r2SCAN meta-GGA gives VCu3O6 (space group Cmc21) a volume of 12.5 Å³ per atom.

r2SCAN meta-GGA gives ZnAuLu2 (space group Fm-3m) a volume of 21.2 Å³ per atom.

r2SCAN meta-GGA predicts that AlPd2 (space group Pnma) has a volume of 14.3 Å³ per atom.

Experiment gives BaTiO3 (R3m) a volume of 12.83 Å³/atom (diffraction). HSEsol predicts that rhombohedral BaTiO3 (space group R3m) has a volume of 12.5 Å³ per atom.

r2SCAN meta-GGA predicts that AlCo4Fe (space group C2/m) has a volume of 11.4 Å³ per atom.

r2SCAN meta-GGA gives PdSc8In7F48 (space group P-1) a volume of 15.0 Å³ per atom.

r2SCAN meta-GGA gives Ca7CuNb8F48 (space group P-1) a volume of 17.8 Å³ per atom.

r2SCAN meta-GGA predicts that OsCu72Si23 (space group P-6m2) has a volume of 11.7 Å³ per atom.